FeCoSn$_{4}$ in I422; r2SCAN meta-GGA; average volume per atom 19.0 Å^3/atom
TiTe$_{3}$ in P2$_{1}$/m; r2SCAN+D3(BJ); length of lattice vector a 5.868 Å; b-axis lattice constant 3.734 Å; unit-cell parameter c 9.969 Å; density 6.621 g/cm^3; ⟨d$_{NN}$⟩ 2.815 Å; β (conventional cell) 98.50 deg
Cd$_{3}$Mn$_{2}$SeTe$_{4}$ in I$\bar{4}$m2; DFT (PBEsol) (remark: not the ground state); magnetization M 1.00 μB/atom
ZrTi$_{2}$N$_{3}$ in R32; DFT (PBEsol); average volume per atom 10.2 Å^3/atom
CsLiGeF$_{6}$ in P312, +3% (0001) biaxial strain; r2SCAN meta-GGA; calculated smallest direct gap 7.156 eV
Ga$_{7}$P$_{2}$As$_{2}$Sb$_{3}$ in I$\bar{4}$m2, keeping the In$_{7}$P$_{2}$As$_{2}$Sb$_{3}$ lattice; r2SCAN meta-GGA; ⟨d$_{NN}$⟩ 2.677 Å; avg. NN distance at the Ga site (4 neighbors) 2.705 Å
MgZn2S3 in P3m1; PET-MAD-S 1.6 (machine-learned potential); ΔH$_{f}$ -1.23 eV per atom
ordered Zr$_{1.5}$Ti$_{1.5}$C$_{2}$ in C2; HSE06 hybrid DFT; average volume per atom 13.6 Å^3/atom
CuCo$_{2}$Al$_{3}$ in P4/mmm; DFT-LDA; average DOS within approximately ±0.2 eV of the Fermi level 0.409 states/eV per atom
ordered Ga$_{0.25}$Al$_{0.75}$As$_{0.5}$P$_{0.25}$Sb$_{0.25}$ in Pm, +1% (001) biaxial strain, out-of-plane dimension fixed; PET-OMAD-S (machine-learned potential) (remark: without LO-TO splitting); ω$_{max}$(Γ) 391 cm^-1
YZrPt$_{4}$Al$_{2}$ in P$\bar{6}$m2; DFT (PBEsol); ΔH$_{f}$ -1.15 eV per atom
YLuInO$_{2}$ in I4mm; DFT (PBEsol); ΔH$_{f}$ -2.48 eV per atom
ZrTi$_{2}$Ru$_{3}$ in P4/mmm; r2SCAN+SOC; average DOS within approximately ±0.2 eV of the Fermi level 0.244 states/eV per atom
CaLaRu$_{2}$Sn$_{2}$ in P4mm; r2SCAN meta-GGA; average DOS within approximately ±0.4 eV of the Fermi level 0.535 states/eV per atom
CdMg$_{2}$O$_{3}$ in P$\bar{3}$m1; DD-r2SCANH; calculated smallest direct gap 4.828 eV
NiPt$_{4}$ in C2/m; DFT (PBEsol); magnetization M 0.29 μB/atom
Zr$_{3}$Ta$_{2}$Al in Cmmm; HSE06 hybrid DFT (remark: doubtful: the cell and its end members may not have kept one structure); alloy formation enthalpy from the Cmmm parent compounds Ta$_{5}$Al and Zr$_{5}$Al 86.50 meV/atom
La$_{3}$YO in Pm$\bar{3}$m; BEEF-vdW; compression modulus 52 GPa
Ga$_{2}$AlN$_{2}$Sb in P3m1; PET-MAD-S 1.6 (machine-learned potential) (remark: without LO-TO splitting); ω$_{max}$(Γ) 733 cm^-1
Sn$_{6}$S$_{2}$SeTe$_{3}$ in C2/m; mBJ (remark: doubtful: so small a gap may close between the k-points); calculated bandgap 0.06 eV
SnGeBi$_{2}$Te$_{5}$ in R3m, uniaxial strain ∥ [1$\bar{1}$00]: +2.4%; r2SCAN+rVV10; E$_{strain}$ 2.975 meV/atom; stress along the uniaxial loading direction (positive for tension) 1.196 GPa
Au3As in Pm-3m; WC; calculated smallest direct gap 0.366 eV
hexagonal Al$_{4}$SiC$_{4}$, uniaxial strain ∥ [1$\bar{1}$00]: +1%; PBE0; calculated bandgap 2.58 eV [observed: unstrained Al4SiC4 (hexagonal wurtzite-type Al4SiC4, P63mc): band gap = 2.5 eV (phase modulated spectroscopic ellipsometry)]
TaMo3Se7Te in P3m1; r2SCAN+D3(BJ); length of lattice vector a 3.369 Å; unit-cell parameter c 26.13 Å; density 7.430 g/cm^3; ⟨d$_{NN}$⟩ 2.559 Å; minimum first-shell coordination distance d$_{min}$ of Se 2.525 Å; longest Se bond length in the first coordination shell 2.574 Å
Ti5CN4 in P-6m2; MACE-MPA-0 (machine-learned potential); G$_{H}$ 98.51 GPa; VRH Young's modulus 264.7 GPa; elastic stiffness coefficient c$_{11}$ 526.1 GPa; elastic stiffness coefficient c$_{12}$ 181.1 GPa; elastic stiffness coefficient c$_{13}$ 117.3 GPa; elastic stiffness coefficient c$_{33}$ 652.6 GPa [observed: Ti5CN4 (alloy, Fm-3m): Young's modulus = 451 GPa (298 K, sound velocity)]
ZrSn$_{2}$ in Cmcm; r2SCAN meta-GGA; density 7.870 g/cm^3; ⟨d$_{NN}$⟩ 2.974 Å; length of lattice vector a 4.147 Å; b-axis lattice constant 15.91 Å; unit-cell parameter c 4.204 Å; first-shell ⟨d⟩ at the Sn site 3.019 Å
LaLiSe2 in #166; HSE06 hybrid DFT; ΔH$_{f}$ -1.93 eV per atom
ordered LiMg$_{0.5}$Zn$_{0.5}$Sb in P$\bar{4}$m2; DFT (PBEsol); hole effective mass (harmonic mean over directions) 0.163 m_e; G$_{H}$ 27.52 GPa; VRH Young's modulus 67.91 GPa; elastic stiffness coefficient c$_{11}$ 82.36 GPa; elastic stiffness coefficient c$_{12}$ 17.23 GPa
Hf$_{4}$CO$_{3}$ in Pm$\bar{3}$m; DFT (PBEsol); average DOS within approximately ±0.2 eV of the Fermi level 0.435 states/eV per atom; G$_{H}$ 80.14 GPa; VRH Young's modulus 215.3 GPa; elastic stiffness coefficient c$_{11}$ 482.6 GPa; elastic stiffness coefficient c$_{12}$ 101.9 GPa; elastic stiffness coefficient c$_{44}$ 40.88 GPa
Be$_{2}$ScWS$_{3}$O$_{3}$ in P1; DFT (PBEsol); ΔH$_{f}$ -1.68 eV per atom
Cd$_{3}$Hg$_{3}$Se$_{5}$Te in P3m1, -1.5% (10$\bar{1}$0) biaxial strain, out-of-plane dimension fixed; HISS; calculated smallest direct gap 0.325 eV; E$_{strain}$ 5.371 meV/atom; mean in-plane stress (negative in compression) -1.987 GPa
Sr3PbSe4 in P4/mmm, +1% biaxial strain in the (001) plane; WC; calculated bandgap 1.28 eV